Computed values

Q: What does r²SCAN+D3(BJ) give for RuTaCN [P3m1]?
A: The mean density of states in a window of roughly ±0.2 eV centred on E$_{F}$ is 0.323 states/eV per atom, the ⟨v$_{F}$⟩ is 6.301 10⁵ m/s, the Drude plasma energy ħω_p averaged over directions is 5.688 eV, the free-carrier plasma energy in the ab plane is 4.677 eV, the unscreened plasma frequency along c is 7.302 eV and the directionally averaged resistivity–mean free path product is 11.43 10⁻¹⁶ Ω m².

Task: estimate the DFT (PBE) result for CoPtO$_{2}$ delafossite (+3% biaxial strain in the (0001) plane) (remark: doubtful).
Answer: mean density of states in a window of roughly ±0.2 eV centred on E$_{F}$ 0.141 states/eV per atom

Task: estimate the RPBE result for Cu3Au-type Pt$_{3}$Sc (+4.5% uniaxial strain along [001], other dimensions held).
Answer: mean density of states in a window of roughly ±0.2 eV centred on E$_{F}$ 0.710 states/eV per atom and ⟨v$_{F}$⟩ 3.728 10⁵ m/s

Q: What does DFT (PBEsol) give for Zr3NbN4 [P4/mmm]?
A: The mean density of states in a window of roughly ±0.2 eV centred on E$_{F}$ is 0.351 states/eV per atom.

Q: What does DFT (PBE) give for CsCl-type LiAg [Pm-3m]?
A: The mean density of states in a window of roughly ±0.2 eV centred on E$_{F}$ is 0.292 states/eV per atom, the ⟨v$_{F}$⟩ is 9.392 10⁵ m/s, the Drude plasma energy ħω_p averaged over directions is 7.489 eV and the directionally averaged resistivity–mean free path product is 9.917 10⁻¹⁶ Ω m².

Task: estimate the r2SCAN meta-GGA result for In$_{2}$AgNi$_{3}$ [P$\bar{6}$m2].
Answer: mean density of states in a window of roughly ±0.2 eV centred on E$_{F}$ 0.550 states/eV per atom, Drude plasma energy ħω_p averaged over directions 4.137 eV, free-carrier plasma energy in the ab plane 3.774 eV, unscreened plasma frequency along c 4.782 eV, directionally averaged resistivity–mean free path product 13.72 10⁻¹⁶ Ω m² and in-plane ρλ product 15.16 10⁻¹⁶ Ω m²

Task: estimate the r2SCAN meta-GGA result for TiSb$_{2}$ [I4/mcm] (+1.5% biaxial strain in the (001) plane) (remark: doubtful).
Answer: mean density of states in a window of roughly ±0.2 eV centred on E$_{F}$ 0.248 states/eV per atom

Task: estimate the DFT (PBEsol) result for Mo$_{2}$W [I4/mmm] (on the lattice of TiMo2).
Answer: mean density of states in a window of roughly ±0.2 eV centred on E$_{F}$ 0.559 states/eV per atom, ⟨v$_{F}$⟩ 7.302 10⁵ m/s, Drude plasma energy ħω_p averaged over directions 8.227 eV, free-carrier plasma energy in the ab plane 8.276 eV, unscreened plasma frequency along c 8.129 eV and directionally averaged resistivity–mean free path product 6.511 10⁻¹⁶ Ω m²

Task: estimate the DFT (PBEsol) result for Ga$_{2}$La [P6/mmm] (on the lattice of YGa2).
Answer: mean density of states in a window of roughly ±0.2 eV centred on E$_{F}$ 0.647 states/eV per atom, ⟨v$_{F}$⟩ 4.191 10⁵ m/s, Drude plasma energy ħω_p averaged over directions 4.210 eV, free-carrier plasma energy in the ab plane 4.572 eV, unscreened plasma frequency along c 3.370 eV and directionally averaged resistivity–mean free path product 14.14 10⁻¹⁶ Ω m²

Task: estimate the LAK result for hcp Lu (at 0.5 GPa).
Answer: mean density of states in a window of roughly ±0.2 eV centred on E$_{F}$ 1.514 states/eV per atom and ⟨v$_{F}$⟩ 3.341 10⁵ m/s

Task: estimate the DFT (PBE) result for TiCoIr2 [P4mm].
Answer: mean density of states in a window of roughly ±0.2 eV centred on E$_{F}$ 1.044 states/eV per atom and ⟨v$_{F}$⟩ 2.413 10⁵ m/s

Task: estimate the RPBE result for Al [Fm-3m] (+1% uniaxial strain along [110]).
Answer: mean density of states in a window of roughly ±0.2 eV centred on E$_{F}$ 0.396 states/eV per atom, ⟨v$_{F}$⟩ 14.91 10⁵ m/s, Drude plasma energy ħω_p averaged over directions 12.37 eV, directionally averaged resistivity–mean free path product 5.077 10⁻¹⁶ Ω m², E$_{strained}$ − E$_{unstrained}$ 0.702 meV atom⁻¹ and uniaxial stress σ (positive in tension) 1.173 GPa
Measurements on unstrained Al (Fm-3m) find a plasma energy of 12.3 eV (Drude fit to optical data) and a product of resistivity and mean free path of 7.6 10⁻¹⁶ Ω m² (single crystal, by Fuchs' model, residual resistivity against thickness).

Task: estimate the r2SCAN meta-GGA result for hexagonal close-packed Os (+1.6% biaxial strain in the (0001) plane, other dimensions held).
Answer: mean density of states in a window of roughly ±0.2 eV centred on E$_{F}$ 0.596 states/eV per atom, ⟨v$_{F}$⟩ 7.899 10⁵ m/s, E$_{strained}$ − E$_{unstrained}$ 21.68 meV atom⁻¹ and average in-plane stress (σ$_{xx}$ + σ$_{yy}$)/2 (tensile > 0) 14.82 GPa

Q: What does DFT (PBEsol) give for anti-CdI2-type Ta$_{2}$C (+3% uniaxial strain along [0001])?
A: The mean density of states in a window of roughly ±0.2 eV centred on E$_{F}$ is 0.223 states/eV per atom, the unscreened plasma frequency along c is 3.619 eV, the directionally averaged resistivity–mean free path product is 24.32 10⁻¹⁶ Ω m², the in-plane ρλ product is 25.64 10⁻¹⁶ Ω m², the ρ × λ parallel to the c axis is 22.05 10⁻¹⁶ Ω m² and the E$_{strained}$ − E$_{unstrained}$ is 16.41 meV atom⁻¹.

Task: estimate the DFT (PBEsol) result for TaWSi [Ima2].
Answer: mean density of states in a window of roughly ±0.2 eV centred on E$_{F}$ 0.723 states/eV per atom, Drude plasma energy ħω_p averaged over directions 4.265 eV and directionally averaged resistivity–mean free path product 10.99 10⁻¹⁶ Ω m²

Task: estimate the WC result for B2 RuAl [Pm-3m].
Answer: mean density of states in a window of roughly ±0.2 eV centred on E$_{F}$ 0.797 states/eV per atom and ⟨v$_{F}$⟩ 5.544 10⁵ m/s